Calculated properties

When C$_3$Pt$_2$Si$_3$Sn$_2$ (space group P3m1, trigonal) (ε$_{biax}$ = +2.4% in the (11$\bar{2}$0) plane, all other strains zero) is calculated with optB88-vdW, the electronic density of states near the Fermi level (within about 0.2 eV) is 0.313 states/eV per atom. We ran PBEsol on Ta2VTiSi4 (space group Pmm2) and found that its electronic density of states near the Fermi level (within about 0.2 eV) is 0.469 states/eV per atom. When AlGaNi$_6$ (space group P4/mmm, tetragonal) is calculated with WC, the electronic density of states near the Fermi level (within about 0.2 eV) is 0.927 states/eV per atom, the spin polarisation in the vicinity of the Fermi level is -34.56 % and the largest local spin magnetic moment μ$_{spin}$ is 0.234 μB. We ran RPBE on L12 Fe$_3$Pd and found that its electronic density of states near the Fermi level (within about 0.2 eV) is 1.123 states/eV per atom, its mean magnitude of the group velocity on the Fermi surface is 2.800 10⁵ m/s, its spin polarisation in the vicinity of the Fermi level is -74.92 % and its largest local spin magnetic moment μ$_{spin}$ is 2.760 μB. We ran revPBE on CoGeNi$_5$Si$_2$ (space group Amm2, orthorhombic) (in the unit cell of Pd$_5$CoSi$_2$Ge) and found that its electronic density of states near the Fermi level (within about 0.2 eV) is 0.678 states/eV per atom. When TaV2N3 (space group P-6m2) (on the lattice of TaNb2N3) is calculated with r2SCAN (remark: doubtful), the electronic density of states near the Fermi level (within about 0.2 eV) is 0.106 states/eV per atom. When FePt (space group Pm$\bar{3}$m, cubic) is calculated with PBE (remark: not the ground state), the electronic density of states near the Fermi level (within about 0.2 eV) is 1.358 states/eV per atom, the mean magnitude of the group velocity on the Fermi surface is 3.160 10⁵ m/s, the spin polarisation in the vicinity of the Fermi level is -79.73 % and the largest local spin magnetic moment μ$_{spin}$ is 3.031 μB. In experiments on FePt (P4/mmm), the ordered moment is 2.8 μB (for Fe). We ran LAK on Ba$_2$HfO$_6$Ru (space group P4/mmm, tetragonal) ((001) plane strained biaxially by +0.8%) (remark: not the ground state) and found that its electronic density of states near the Fermi level (within about 0.2 eV) is 0.229 states/eV per atom, its spin polarisation in the vicinity of the Fermi level is -81.84 % and its largest local spin magnetic moment μ$_{spin}$ is 1.577 μB. When MoN$_5$Zr$_4$ (space group R$\bar{3}$m, rhombohedral) is calculated with r2SCAN (remark: doubtful), the electronic density of states near the Fermi level (within about 0.2 eV) is 0.455 states/eV per atom. We ran PBEsol on Li2HgPb (space group P63/mmc) (remark: doubtful) and found that its electronic density of states near the Fermi level (within about 0.2 eV) is 0.118 states/eV per atom. When MoRu2Ir2Al4 (space group P3m1) (+3% uniaxial strain along [0001], other dimensions held) is calculated with r2SCAN, the electronic density of states near the Fermi level (within about 0.2 eV) is 0.663 states/eV per atom. When CNa$_6$Se (space group P$\bar{6}$m2, hexagonal) is calculated with r2SCAN, the electronic density of states near the Fermi level (within about 0.2 eV) is 0.167 states/eV per atom. We ran PBEsol on LaRu2Ge2 (space group I4/mmm) and found that its electronic density of states near the Fermi level (within about 0.2 eV) is 0.468 states/eV per atom, its intraband plasma frequency ω$_p$ (isotropic average) is 4.138 eV, its free-carrier plasma energy in the ab plane is 3.237 eV, its free-carrier plasma energy in the c direction is 5.514 eV, its ⟨ρλ⟩ (orientational average) is 16.21 10⁻¹⁶ Ω m² and its basal-plane resistivity scaling figure of merit (ρ$_{0λ}$) is 25.12 10⁻¹⁶ Ω m². When C$_2$Ge$_5$Si (space group R3m, rhombohedral) is calculated with AM05, the electronic density of states near the Fermi level (within about 0.2 eV) is 0.088 states/eV per atom. We ran WC on OV (space group Pm$\bar{3}$m, cubic) and found that its electronic density of states near the Fermi level (within about 0.2 eV) is 0.592 states/eV per atom. We ran RPBE on CaF2-type CoSi$_2$ ((001) plane strained biaxially by +2%) and found that its electronic density of states near the Fermi level (within about 0.2 eV) is 0.376 states/eV per atom, its mean magnitude of the group velocity on the Fermi surface is 6.908 10⁵ m/s, its ΔE vs. the undeformed cell is 6.411 meV atom⁻¹ and its avg. in-plane stress (+ = tension) is 3.875 GPa. We ran TPSS on Ba$_4$BiSb (space group I4mm, tetragonal) and found that its electronic density of states near the Fermi level (within about 0.2 eV) is 0.624 states/eV per atom. When a sheet of CaSnSe2Te is calculated with rev-vdW-DF2, the electronic density of states near the Fermi level (within about 0.2 eV) is 0.879 states/eV per atom. When IrCoSi4 (space group R-3m) (at 2 GPa) is calculated with PBEsol, the electronic density of states near the Fermi level (within about 0.2 eV) is 0.330 states/eV per atom. We ran r2SCAN on C54 TiSi2 (space group Fddd) (at 12 GPa) and found that its electronic density of states near the Fermi level (within about 0.2 eV) is 0.323 states/eV per atom. When B2 MgY (space group Pm-3m) is calculated with PBEsol, the electronic density of states near the Fermi level (within about 0.2 eV) is 1.238 states/eV per atom, the mean magnitude of the group velocity on the Fermi surface is 2.919 10⁵ m/s, the intraband plasma frequency ω$_p$ (isotropic average) is 3.763 eV and the ⟨ρλ⟩ (orientational average) is 11.40 10⁻¹⁶ Ω m². We ran vdW-DF-cx on TiCrN2 (space group P3m1) and found that its electronic density of states near the Fermi level (within about 0.2 eV) is 0.666 states/eV per atom, its mean magnitude of the group velocity on the Fermi surface is 3.371 10⁵ m/s, its spin polarisation in the vicinity of the Fermi level is -18.34 % and its largest local spin magnetic moment μ$_{spin}$ is 2.062 μB. When B2 InPd is calculated with PBEsol, the electronic density of states near the Fermi level (within about 0.2 eV) is 0.348 states/eV per atom, the mean magnitude of the group velocity on the Fermi surface is 10.02 10⁵ m/s, the G$_{Hill}$ is 33.36 GPa, the Hill-averaged Young's modulus is 92.59 GPa, the elastic stiffness c11 is 157.2 GPa and the elastic stiffness c12 is 127.7 GPa. We ran PBE on CoPdGeSi (space group P21) and found that its electronic density of states near the Fermi level (within about 0.2 eV) is 0.430 states/eV per atom. When AsNbPTa (space group Imm2, orthorhombic) ((001) plane strained biaxially by -1.5%) is calculated with PBEsol (remark: doubtful: the average over energy may be far from the value at the Fermi level itself, and can even change the other way), the electronic density of states near the Fermi level (within about 0.2 eV) is 0.163 states/eV per atom. We ran LDA on CrPtS$_4$ (space group P2/m, monoclinic) ((100) plane strained biaxially by +3%) and found that its electronic density of states near the Fermi level (within about 0.2 eV) is 0.455 states/eV per atom, its spin polarisation in the vicinity of the Fermi level is 41.32 % and its largest local spin magnetic moment μ$_{spin}$ is 2.561 μB. We ran PBE on CoGa$_5$Ti (space group P4/mmm, tetragonal) (uniaxial strain ε = +2% along [001]) and found that its electronic density of states near the Fermi level (within about 0.2 eV) is 0.412 states/eV per atom, its ΔE vs. the undeformed cell is 2.421 meV atom⁻¹ and its uniaxial tensile stress (negative in compression) is 2.674 GPa. When SnReSe4 (space group P-3m1) is calculated with r2SCAN+rVV10, the electronic density of states near the Fermi level (within about 0.2 eV) is 0.359 states/eV per atom, the spin polarisation in the vicinity of the Fermi level is 6.93 % and the largest local spin magnetic moment μ$_{spin}$ is 2.303 μB. We ran PBE on MnZr$_3$ (space group Cmmm, orthorhombic) (in the unit cell of Ti$_3$Mn) and found that its electronic density of states near the Fermi level (within about 0.2 eV) is 1.077 states/eV per atom and its mean magnitude of the group velocity on the Fermi surface is 3.503 10⁵ m/s. We ran PBEsol on AlRu$_2$Ta (space group P4/mmm, tetragonal) and found that its electronic density of states near the Fermi level (within about 0.2 eV) is 0.226 states/eV per atom and its mean magnitude of the group velocity on the Fermi surface is 4.929 10⁵ m/s. When O$_4$TaTi (space group P$\bar{4}$m2, tetragonal) (under an applied pressure of 12 GPa) is calculated with RPBE, the electronic density of states near the Fermi level (within about 0.2 eV) is 0.686 states/eV per atom, the spin polarisation in the vicinity of the Fermi level is 85.21 % and the largest local spin magnetic moment μ$_{spin}$ is 0.564 μB. We ran LDA on AlKO$_6$Ru$_2$ (space group Imm2, orthorhombic) ((001) plane strained biaxially by +1%) (remark: doubtful: the average over energy may be far from the value at the Fermi level itself, and can even change the other way) and found that its electronic density of states near the Fermi level (within about 0.2 eV) is 0.666 states/eV per atom.